Within HSE06+D3, CH₄N₂Se (P2₁/c) is found to have a cell volume per atom of 13.1 Å³ per atom.
Within optPBE-vdW, alpha′-Ag3In (Pm-3m) is found to have a cell volume per atom of 19.3 Å³ per atom. Experiment gives it a volume of 17.79 Å³/atom (diffraction).
ZrHfBa₂F₁₂ (C222) (under biaxial strain of +1% in the (100) plane) was studied in r²SCAN, where its cell volume per atom equals 15.1 Å³ per atom.
Within HSE, In₂SrBa₂As₄ (C2/m) (under biaxial strain of +0.8% in the (001) plane) is found to have a cell volume per atom of 30.6 Å³ per atom.
HfZrTi6Mn4 (I4/mmm) was studied in GGA-PBEsol, where its cell volume per atom equals 14.8 Å³ per atom.
Within SevenNet-0 (machine-learned potential), Ga₅IrU (P4/mmm) (+1.5% uniaxial strain parallel to [100]) is found to have a cell volume per atom of 18.4 Å³ per atom. As measured, unstrained Ga5IrU (P4/mmm) has a volume of 17.96 Å³/atom (diffraction).
Li2BeSiTe4 (Fmm2) was studied in SevenNet-0 (machine-learned potential), where its cell volume per atom equals 27.6 Å³ per atom.
Within GGA-PBEsol, Ni₄ZrSb (F4̄3m) (under biaxial strain of +1.2% in the (001) plane) is found to have a cell volume per atom of 13.5 Å³ per atom.
Nb2Co2GeSi (Pmc21) (at 8 GPa) was studied in PET-OMat-S (machine-learned potential), where its cell volume per atom equals 13.4 Å³ per atom.
C₄H₁₂P₁₀S₈ (P1̄) (at 1 GPa) was studied in r²SCAN+D3(BJ), where its cell volume per atom equals 15.3 Å³ per atom.
Within GGA-PBEsol, LuRbTe₂ (P6₃/mmc) is found to have a cell volume per atom of 34.7 Å³ per atom.
Within GGA-PBEsol, HfLi₂Rb₂Te₄ (C2/m) is found to have a cell volume per atom of 30.4 Å³ per atom.
HfZrPdS6 (P1) (-1% biaxial strain in the (010) plane) was studied in SevenNet-l3i5+D3(BJ) (machine-learned potential), where its cell volume per atom equals 20.1 Å³ per atom.
Within r²SCAN, W2Ir4CuNi (P4/nmm) is found to have a cell volume per atom of 13.9 Å³ per atom.
Within r²SCAN, Zn₃SeTe₂ (C222) is found to have a cell volume per atom of 24.1 Å³ per atom.
CrNaS₂ (P3̄m1) was studied in LDA, where its cell volume per atom equals 16.9 Å³ per atom. In experiments on CrNaS2 (R-3m), the volume is 17.77 Å³/atom (300 K, diffraction).
Within MACE-MPA-0 (machine-learned potential), LuInO3 (R3c) is found to have a cell volume per atom of 13.5 Å³ per atom.
Within PET-MAD-S 1.6 (machine-learned potential), Cu₄CaP₂ (R3̄m) is found to have a cell volume per atom of 14.7 Å³ per atom.
Within GAM, La2AlSi2 (Immm) is found to have a cell volume per atom of 21.1 Å³ per atom.
Within HSE, HfGeN₂O (I4mm) is found to have a cell volume per atom of 15.1 Å³ per atom.
Within GGA-PBEsol, LaMnSi2 (Cmcm) is found to have a cell volume per atom of 18.0 Å³ per atom. Experimentally, it has a volume of 18.86 Å³/atom (293 K, diffraction).
Within GGA-PBEsol, Mn₂ZrP₂ (I4/mmm) is found to have a cell volume per atom of 12.9 Å³ per atom.
Within r²SCAN, FeCu7 (Fm-3m) (remark: not the ground state) is found to have a cell volume per atom of 11.6 Å³ per atom.
In₃Au₃Ni₄ (P2/m) was studied in r²SCAN, where its cell volume per atom equals 16.6 Å³ per atom.